ordered Ge2.5Si0.5N4 (space group I-4, #82) by PBEsol (remark: doubtful) => formation energy per atom -0.26 eV/atom
Ag3Zn3Sn2 (space group Pmm2) by PBE => formation energy per atom 0.05 eV/atom
Y2Si3As4O3 (space group P-42_1m, #113) by SevenNet-0 (machine-learned potential) => formation energy per atom -1.34 eV/atom
NaLiNb2O6 (space group R3, #146) by PBE => formation energy per atom -2.53 eV/atom
γ-indium(III) selenide (space group P6_1, #169) by PBEsol => formation energy per atom -0.49 eV/atom [experiment: In2Se3 (α): formation enthalpy -344 kJ/mol, or -0.713 eV/atom (298.15 K, combustion calorimetry)]
CoCu5Sn6 (space group R-3) by AM05 (remark: doubtful: it includes the strain energy of another functional's geometry) => formation energy per atom -0.05 eV/atom
silver(II) fluoride (space group P4_2/mnm, #136) by PBE+D3(BJ) => formation energy per atom -1.07 eV/atom [experiment: AgF2 (Pbca): formation enthalpy -359.6 kJ/mol, or -1.242 eV/atom (298 K)]
Pd6AlBBi (space group P-6, #174) by PET-OMat-S (machine-learned potential) => formation energy per atom -0.38 eV/atom
Li3NbO8 (space group I-42m, #121) by PBEsol => formation energy per atom -1.47 eV/atom
TaNb3V2C3 (space group Cm, #8) by PBE (remark: doubtful: it includes the strain energy of another functional's geometry) => formation energy per atom -0.51 eV/atom
ordered Sc0.5Ga0.5N (space group P4/mmm, #123) by r2SCAN => formation energy per atom -1.09 eV/atom
Li2SrCdSb2 (space group Pmc2_1, #26) by PBEsol => formation energy per atom -0.66 eV/atom
SrCaO2 (space group Pnma) by PBEsol => formation energy per atom -2.84 eV/atom
D023 MnPd3 (space group I4/mmm) by PBE => formation energy per atom -0.22 eV/atom
Pd3Pt2NiSi3 (space group Pm, #6) by r2SCAN => formation energy per atom -0.68 eV/atom
Mg2CuCd (space group Fm-3m, #225) by PBEsol => formation energy per atom -0.06 eV/atom
GeTe3O (space group Cm, #8) by PBE (remark: doubtful: it includes the strain energy of another functional's geometry) => formation energy per atom -0.19 eV/atom
Pb2HfSnO6 (space group Pmm2, #25) by LDA (remark: doubtful: it includes the strain energy of another functional's geometry) => formation energy per atom -2.33 eV/atom
La2PdCoSi4 (space group Amm2) by WC (remark: doubtful: it includes the strain energy of another functional's geometry) => formation energy per atom -0.74 eV/atom
Pb2HfTiO6 (space group P4/mmm, #123) by WC (remark: doubtful: it includes the strain energy of another functional's geometry) => formation energy per atom -2.46 eV/atom
BiSbSe3 (space group C2, #5) by PBEsol => formation energy per atom -0.23 eV/atom
ScAuGe (space group F-43m) by PBE => formation energy per atom -0.70 eV/atom
AlB7P8 (space group Pmm2, #25) by rev-vdW-DF2 => formation energy per atom 0.14 eV/atom
LiAlMnO4 (space group Pnma, #62) by PBE+U => formation energy per atom -2.55 eV/atom
Nb4Ta2C3 (space group C2/m, #12) by r2SCAN => formation energy per atom -0.66 eV/atom
HgZn3SeSTe2 (space group Cm, #8) by LDA => formation energy per atom -0.37 eV/atom
BaPbPI (space group Pmm2, #25) by PBEsol => formation energy per atom -0.65 eV/atom
dimolybdenum nitride (space group P-31m, #162) by MACE-MPA-0 (machine-learned potential) => formation energy per atom -0.29 eV/atom [experiment: Mo2N (I41/amd): formation enthalpy -0.2405 eV/atom (powder, 298 K, combustion calorimetry)]
TaPtSe4 (space group P2/m, #10) by PBEsol (remark: doubtful: it includes the strain energy of another functional's geometry) => formation energy per atom -0.46 eV/atom
CaSnO2S (space group P4/mmm, #123) by PBEsol => formation energy per atom -1.58 eV/atom
MoCoSi (space group F-43m, #216) by PBE => formation energy per atom -0.21 eV/atom
Ca3Pb3Nb4S16 (space group C2/m, #12) by LDA (remark: doubtful: it includes the strain energy of another functional's geometry) => formation energy per atom -1.04 eV/atom